Simulation summary

The (110) surface of MgZn4O5 (I4/mmm) (6.4 Å film) was studied in r2SCAN+D3(BJ)-ATM, where its conduction band minimum below the vacuum level equals 3.41 eV. When Zn0.8Mg0.2O (P63mc) is measured, the electron affinity is 3.7 eV (film, UPS and UV-vis Tauc gap).